Compound  Space group  Case  Method  Remark  Result  experiment
epsilon-Ag3Sn  Pmmn  +1.5% uniaxial strain along [010], other dimensions held  DFT-HSE06  without LO-TO splitting  highest optical phonon frequency at Γ 151 cm⁻¹  -
LaNi$_2$P$_2$  I4/mmm, no. 139  ε$_{biax}$ = +2% in the (001) plane, all other strains zero  AM05  -  calculated band gap 0.00 eV  unstrained LaNi2P2 (I4/mmm): band gap = 0 eV (metallic, no gap)
Ga$_2$AlAsS$_3$  Cm, no. 8  -  MS2  -  electron band mass 0.19 mₑ  -
InGa$_4$P$_2$As$_3$  R3m, no. 160  biaxial ε$_∥$ = +1.2%, (0001) plane  r2SCANh  -  calculated minimum direct band gap 1.428 eV; strain-induced change in total energy 3.475 meV atom⁻¹; avg. in-plane stress (+ = tension) 2.003 GPa  -
MgHfO3  R3c  -  DFT-r2SCAN  -  mean atomic volume 11.4 Å3/atom  -
Rb$_2$AgAlBr$_6$  Fm$\bar{3}$m, no. 225  -  DFT-PBEsol  without LO-TO splitting  highest optical phonon frequency at Γ 272 cm⁻¹  -
Sc$_2$PbSnO$_6$  R3, no. 146  ε$_{biax}$ = +3% in the (0001) plane, all other strains zero  DD-r2SCANH  -  calculated band gap 4.12 eV  -
Mg$_2$SnPbPAs$_3$  P1, no. 1  -  DFT-PBEsol  doubtful: the gap is so narrow that the bands may be inverted  electron band mass 0.04 mₑ  -
KTaN$_2$  I$\bar{4}$2d, no. 122  -  vdW-DF2  without LO-TO splitting  highest optical phonon frequency at Γ 975 cm⁻¹  -
chalcopyrite CuGaSe$_2$  -  uniaxially strained by +0.8% along [100]  DFT-HSE06  -  unit cell dimension c 11.08 Å; density ρ 5.442 g/cm3; average nearest-neighbor distance 2.432 Å; minimum first-shell coordination distance d$_{min}$ of Se 2.429 Å; first-shell Se bond distance (max.) 2.440 Å; mean strain normal to the load axis -0.280 %  unstrained CuGaSe2 (chalcopyrite, I-42d): a = 5.604, c = 11.089 Å, density = 5.56 g/cm³
CsBr$_2$  C2/m, no. 12  -  LAK  doubtful: it includes the strain energy of another functional's geometry  formation energy -1.54 eV atom⁻¹  -
MgLa$_2$O$_4$  Imma, no. 74  -  DD-RSH-CAM  -  calculated minimum direct band gap 5.719 eV  -
rock-salt SnTe  Fm-3m  +2% biaxial strain in the (111) plane, other dimensions held  DFT-PBEsol  -  strain-induced change in total energy 7.193 meV atom⁻¹; avg. in-plane stress (+ = tension) 1.945 GPa  -
A15 Zr3Sn  Pm-3n  -  DFT-HSE06  -  DOS within ~0.4 eV of E$_F$ 1.057 states/eV per atom; highest zone-center phonon frequency of the computed cell 244.2 cm⁻¹  -
CdHg$_5$Te$_6$  P3m1, no. 156  uniaxially strained by +1.6% along [0001]  Stillinger-Weber (force field)  -  lowest zone-centre optic mode frequency (negative when imaginary) 18.95 cm⁻¹  -
B$_3$PAsSb  Cm, no. 8  -  HLE17  -  m$_h$* (harmonic average over directions) 0.275 mₑ  -
Pt$_4$I$_5$Br$_3$  P1, no. 1  -  DFT-r2SCAN  -  density ρ 6.962 g/cm3; average nearest-neighbor distance 2.523 Å; unit-cell parameter a 6.612 Å; length of lattice vector b 6.896 Å; unit cell dimension c 8.875 Å; mean interatomic distance between iodine and its 2 nearest neighbouring atoms 2.611 Å  -
chalcopyrite ZnSnP2  I-42d  -1.5% uniaxial strain along [110]  DFT-PBEsol  -  mean atomic volume 22.1 Å3/atom  -
MgV$_2$O$_6$  C2/m, no. 12  -  DFT-r2SCAN  -  unit-cell parameter a 9.749 Å; length of lattice vector b 3.446 Å; unit cell dimension c 7.014 Å; density ρ 3.163 g/cm3; average nearest-neighbor distance 1.732 Å; conventional unit cell angle β 98.11 degrees  a = 9.28, b = 3.501, c = 6.731 Å (powder, X-ray diffraction, on the paper's own axes)
TaIrPtNi  I$\bar{4}$m2, no. 119  -  r2SCAN+rVV10  -  DOS within ~0.2 eV of E$_F$ 0.668 states/eV per atom; avg. Fermi velocity v$_F$ 3.618 10⁵ m/s; polarization-averaged intraband plasma energy 4.771 eV; Drude plasma frequency for light polarized in the basal plane 4.298 eV; intraband plasma energy for polarisation parallel to the c axis 5.600 eV; (ρλ)_avg over directions 10.86 10⁻¹⁶ Ω m²  -
BaRhAsO$_6$  P312, no. 149  -  DFT (LDA)  doubtful: the cell isn't fully relaxed  highest spin magnetic moment among all atomic sites 0.964 μ_B  -
CoCuPd$_8$  Cmmm, no. 65  pressurized to 6 GPa  GAM  -  mean atomic volume 14.7 Å3/atom  -
ScInGaN$_3$  P3m1, no. 156  pressurized to 6 GPa  DFT-PBEsol  -  mean atomic volume 10.8 Å3/atom  -
B2 RhAl  -  biaxial ε$_∥$ = -1%, (110) plane  rev-vdW-DF2  without LO-TO splitting  highest optical phonon frequency at Γ 295 cm⁻¹  -
LuScTa2O8  I-4m2  -  DFT-HSE06  -  density ρ 7.217 g/cm3; average nearest-neighbor distance 1.893 Å; unit-cell parameter a 7.027 Å; unit cell dimension c 6.614 Å; ⟨d$_{NN}$⟩ (Ta site, 4-fold coordination) 1.839 Å  -
NaTlBa$_2$Br$_6$  R3, no. 146  -  LAK  -  electron band mass 1.18 mₑ  -
Be$_4$Si$_3$CN$_8$  C2, no. 5  uniaxially strained by -3.6% along [001]  r2SCAN+D3(BJ)  -  calculated minimum direct band gap 4.119 eV  -
PtAg$_5$  P$\bar{6}$2m, no. 189  -  DFT-PBEsol  -  mean atomic volume 16.3 Å3/atom  -
CdZnGe$_2$Sb$_4$  I$\bar{4}$, no. 82  -  DFT-HSE06  -  formation energy -0.04 eV atom⁻¹  -
Hf2MnVPt4  Cmmm  -  DFT-HSE06  -  formation energy -1.01 eV atom⁻¹  -
SrPbP  P4/nmm, no. 129  pressurized to 4.5 GPa  r2SCAN+SOC  -  mean atomic volume 27.5 Å3/atom  -
BaAlNiGe$_2$  F222, no. 22  -  DFT-PBEsol  -  mean atomic volume 19.8 Å3/atom  -